Computed values

compound	space group	system	theory	remark	result	experiment
Sc₄Ag₂ZnAl	R3̄m	-	PET-OMat-S (machine-learned potential)	-	volume 19.9 Å³/atom	-
Hg₂ZnSeTe₂	P3m1	-	r²SCAN	-	formation energy -0.30 eV/atom	-
AlGaTe₂	Cm	-	r2SCAN+D3(BJ)	doubtful	electron effective mass 0.28 m_e	-
FePt₂Pd₆	C2/m	-	MACE-MPA-0 (machine-learned potential)	-	lowest optical phonon at the zone centre (negative if imaginary) 76.54 cm⁻¹	-
La₂Ni₂SnSiC₂	P4mm	-	WC	-	formation energy -0.27 eV/atom	-
IrAg2Cu2Al5	Cm	-	PET-OMat-S (machine-learned potential)	-	volume 15.8 Å³/atom	-
BaCaCd₄As₄	Cmmm	-	SevenNet-0 (machine-learned potential)	-	volume 26.2 Å³/atom	-
Ti₂SnN	P6₃/mmc	biaxially strained by +2% in the (0001) plane, cell otherwise fixed	GGA-PBEsol	-	density of states within about 0.2 eV of the Fermi level 0.692 states/eV per atom; energy relative to the unstrained cell 10.62 meV/atom; mean in-plane stress, positive in tension 6.235 GPa	-
Al₂SiO₅	Pnnm	-	DD-PBE0	-	calculated band gap 8.70 eV	band gap 9.2 eV (andalusite, 300 K, normal-incidence specular reflectance)
Mg2Au3Ag4	C2/m	at 20 GPa	revTPSS	-	density of states within about 0.2 eV of the Fermi level 0.224 states/eV per atom	-
CuInSi2O6	R3	-	GGA-PBEsol	doubtful: the gap is so narrow that the bands may be inverted	hole mass (harmonic mean over directions) 3.938 m_e	-
Cu4Hg2SiGeS8	Amm2	-	r²SCAN	-	electron effective mass 0.13 m_e	-
CdZnSnO₄	Pmma	-2% uniaxial deformation along [001]	MACE-MPA-0 (machine-learned potential)	-	energy relative to the unstrained cell 1.714 meV/atom; uniaxial stress, positive in tension -2.054 GPa	-
Fe₅Co₂Ni	R3m	-	EAM (force field)	-	volume 11.5 Å³/atom	-
NbMnRuGa	F4̄3m	(001) plane strained biaxially by -4.5%	GGA-PBEsol	-	orbital moment of the most magnetic element 0.034 μB; energy relative to the unstrained cell 53.43 meV/atom; mean in-plane stress, positive in tension -13.38 GPa	-
TaW₅Mo₄	P4/mmm	(001) plane strained biaxially by -1.5%	r²SCAN	-	lattice constant a 3.126 Å; lattice constant c 16.12 Å; density 15.64 g/cm³; mean distance to the nearest neighbour 2.725 Å; shortest distance from W to its first shell of neighbours 2.714 Å; longest distance from W to its first shell of neighbours 2.781 Å	-
In4GeBi2Te	I-42m	-	GGA-PBEsol	-	lowest optical phonon at the zone centre (negative if imaginary) 27.53 cm⁻¹	-
ScHf₄Fe₅	P4/mmm	-	vdW-DF	-	density of states within about 0.2 eV of the Fermi level 0.304 states/eV per atom	-
CdI2-type silicon disulfide	-	at p = 4 GPa	M06-2X	-	calculated smallest direct gap 5.170 eV	-
Mg₃Nb₂O₈	C2/m	-	mBJ	-	electron effective mass 3.44 m_e	-
BaSbAsO6	P312	-	r²SCAN	-	shear modulus (Hill average) 49.79 GPa; Young's modulus (Hill average) 129.6 GPa; elastic constant C11 238.9 GPa; elastic constant C12 105.7 GPa; elastic constant C13 54.90 GPa	-
Al₂GeSe	I4̄2d	(001) plane strained biaxially by -1.6%	LDA	-	electron effective mass 0.33 m_e	-
BaBiCuTe₃	Cmcm	using the BaYCuTe₃ cell parameters	GGA-PBEsol	-	onset of strong absorption (10 per μm) 1.597 eV; reflectance at 589 nm 51.83 %; refractive index at 589 nm 5.412; extinction coefficient at 589 nm 1.955; refractive index at 193 nm 1.129; extinction coefficient at 193 nm 1.960	-
Ag₇Au	C2/m	using the Ag₇Cu cell parameters	SevenNet-0 (machine-learned potential)	-	shear modulus (Hill average) 18.97 GPa; Young's modulus (Hill average) 54.00 GPa; Poisson's ratio (Hill average) 0.423; longitudinal speed of sound in a polycrystal 3.539 km/s; transverse speed of sound in a polycrystal 1.291 km/s; elastic Debye temperature 168.6 K	-
cadmium germanium phosphide chalcopyrite	-	(110) plane strained biaxially by +2.4%	DD-r2SCANH	-	calculated smallest direct gap 1.392 eV; median energy of the optical transitions 4.309 eV	unstrained CdGeP2 (I-42d): band gap 1.7 eV (single crystal, absorption edge and electroreflectance)
Nb₅Cr	Cmmm	biaxially strained by +2% in the (001) plane, cell otherwise fixed	GGA-PBEsol	-	density of states within about 0.2 eV of the Fermi level 1.329 states/eV per atom; energy relative to the unstrained cell 15.52 meV/atom; mean in-plane stress, positive in tension 7.688 GPa	-
C₃H₆N₈	P1̄	at p = 2 GPa	DSH	-	calculated band gap 6.77 eV	-
YSc3In2N6	Amm2	-1.2% biaxial strain in the (001) plane	r²SCAN	-	energy relative to the unstrained cell 4.457 meV/atom; mean in-plane stress, positive in tension -4.545 GPa	-
KLaTi₂O₆	Amm2	-	GGA-PBEsol	doubtful	electron effective mass 0.60 m_e	-
Mn₇Pd₉	I4/mmm	-	r²SCAN	-	formation energy -0.54 eV/atom	-
Cr₂NiGe	P4/mmm	-	PBEsol+DMFT	-	largest lasting moment of a d shell in the paramagnet 0.373 μB; largest instantaneous moment of a d shell 1.988 μB; mass enhancement of the quasiparticles 1.389	-
BaPdZn₃	Pm3̄m	-	WC	-	density of states within about 0.2 eV of the Fermi level 0.560 states/eV per atom	-